Calculated properties

B3LYP predicts that rhombohedral SnZnSe₂ (R3̄m) (remark: doubtful: the step to a band edge, which was taken from another method's bands, may not hold here) has a calculated band gap of 1.0 eV. PBE+D3(BJ) gives Mo3ReS6Se2 (Cm) a calculated band gap of 0.0 eV. HSE03 gives In2PSb (R3m) (on the lattice of In2PAs) a calculated band gap of 0.0 eV. LDA gives tetragonal LiGaS₂ (P4̄m2) a calculated band gap of 2.1 eV. Measurements on LiGaS2 (Pna21) find a band gap of 4.15 eV. HSE06 predicts that cubic antiperovskite Li₃OCl ((111) biaxial strain, ε = +0.75%) has a calculated band gap of 6.4 eV. AM05 gives Cs2Pd3Se4 (Fddd) a calculated band gap of 1.1 eV. HSE06@PBE gives wurtzite MgS (P63mc) a calculated band gap of 4.5 eV. revPBE predicts that cubic ordered Mg₀.₅Zn₀.₅Ga₂O₄ (F4̄3m) has a calculated band gap of 3.1 eV. Experimentally, Mg0.5Zn0.5Ga2O4 (alloy, spinel, Fd-3m) has an optical gap of 4.75 eV (single crystal, 298 K, direct, from α² extrapolation, optical absorption). HSEsol predicts that rhombohedral InGaCdO₄ (R3m) has a calculated band gap of 2.0 eV. HSEsol predicts that trigonal ordered In₀.₇₅Ga₀.₂₅N (P3m1) has a calculated band gap of 0.8 eV. AM05 gives monoclinic LaLuO₃ (C2/m) a calculated band gap of 3.8 eV. As measured, LaLuO3 (Pnma) has an optical gap of 5.6 eV (at an unstated temperature, on a single crystal). r2SCAN predicts that α-cristobalite-like CO₂ has a calculated band gap of 7.5 eV. PBEsol predicts that rhombohedral Nb₂Si₃C₅ (R3m) (uniaxial strain ∥ [0001]: +2%) has a calculated band gap of 0.0 eV. optB88-vdW gives cubic LiPd₂Sn (Fm3̄m) a calculated band gap of 0.0 eV. r2SCAN gives tetragonal HfScN₂ (P4/nmm) a calculated band gap of 0.0 eV. PBEsol predicts that orthorhombic RbNa₅S₆ (Amm2) ((010) biaxial strain, ε = +3%) has a calculated band gap of 0.7 eV. PBEsol predicts that monoclinic InGa₅P₃As₃ (Pm) (uniaxial strain ∥ [100]: -1.5%) has a calculated band gap of 0.8 eV. PBE0@PBE predicts that a nanosheet of Bi₄O₃Se₃ has a calculated band gap of 1.9 eV. PBEsol predicts that trigonal KAgBr₂ (P3̄m1) has a calculated band gap of 2.1 eV. HSE06@PBE predicts that orthorhombic Na₆Cl₅I (Cmmm) ((001) biaxial strain, ε = +1%) has a calculated band gap of 5.6 eV. vdW-DF-cx gives Ba2TiTaO6 (P4/mmm) a calculated band gap of 0.0 eV. PBEsol gives Nb2W2Mo (Cm) (+3% biaxial strain in the (001) plane) a calculated band gap of 0.0 eV. PBE gives tetragonal ordered Sc₀.₆Ga₀.₄N (I4/mmm) a calculated band gap of 0.4 eV. HSEsol predicts that columbite TiO₂ ((001) biaxial strain, ε = -0.5%) has a calculated band gap of 4.1 eV. Measurements on TiO2 (Pbcn) find a band gap of 3.18 eV (powder, nanostructure, valence-loss EELS and UV-VIS diffuse reflectance).